We ran TM on CdS2Se3Zn4 [#44] (-1% biaxial strain in the (100) plane) and found that its calculated E_gap is 1.44 eV.
We ran DFT (LDA) on the Cr-Rh compound CrRh4 [#87] and found that its net magnetic moment μ is 0.30 μB per atom.
When hafnium telluride (HfTe3) [#129] is calculated with SG4, the heat of formation is -0.31 eV/atom.
We ran MACE-MPA-0 (machine-learned potential) on Ge4Mn6SiSn [#191] (remark: without LO-TO splitting) and found that its highest-frequency Γ mode without LO–TO splitting is 237 cm⁻¹.
We ran HSEsol on lanthanum yttrium lutetium oxide (La3YLu2O9) [#156] and found that its calculated lowest direct bandgap is 5.402 eV.
We ran PET-OMat-S (machine-learned potential) on the Co-Rh-Al compound CoRhAl [#156] (remark: without LO-TO splitting) and found that its highest-frequency Γ mode without LO–TO splitting is 373 cm⁻¹.
When zinc selenide (ZnSe) [#160] (+0.5% biaxial strain in the (0001) plane) is calculated with hybrid DFT (HSE06), the calculated E_gap is 2.34 eV. When unstrained ZnSe (cubic, F-43m) is measured, the band gap is 2.67 eV (300 K).
We ran LDA (VWN) on Bi2O2Se [#139] and found that its harmonic mean of the directional hole effective masses is 0.465 m_0. When Bi2O2Se (I4/mmm) is measured, the hole mass is 0.3 m_e (single crystal, transverse, ARPES).
When Ga3In3PSb5 [#25] (-3.6% biaxial strain in the (001) plane, other dimensions held) is calculated with DFT (PBEsol) (remark: doubtful), the strain energy is 32.89 meV atom⁻¹.
We ran rev-vdW-DF2 on AsFe2I [#160] (at 3 GPa) and found that its calculated E_gap is 0.00 eV.
We ran PET-OMAD-S (machine-learned potential) on the Mg-Sc-Pd-Pt compound Mg2Sc2Pd3Pt9 [#42] and found that its θD from the mean sound velocity is 310.7 K.
We ran hybrid DFT (HSE06) on LaY2O4 [Cmcm] (+0.75% biaxial strain in the (001) plane) and found that its volume per atom is 14.8 Å3/atom.
When gold tantalum bromide (AuTaBr6) [#148] (at 2 GPa) is calculated with PET-OMAD-S+D3(BJ) (machine-learned potential), the volume per atom is 24.6 Å3/atom.
When ZnHfO3 [R-3c] is calculated with PBE0, the calculated E_gap is 5.97 eV.
We ran hybrid DFT (HSE06) on NbV5 [Cmmm] (-1.5% biaxial strain in the (001) plane, other dimensions held) and found that its calculated E_gap is 0.00 eV.
When the Mn-Pd-Al compound MnPd2Al [#139] (on the lattice of MnPd2Ga) is calculated with DFT (PBEsol), the net magnetic moment μ is 1.01 μB per atom.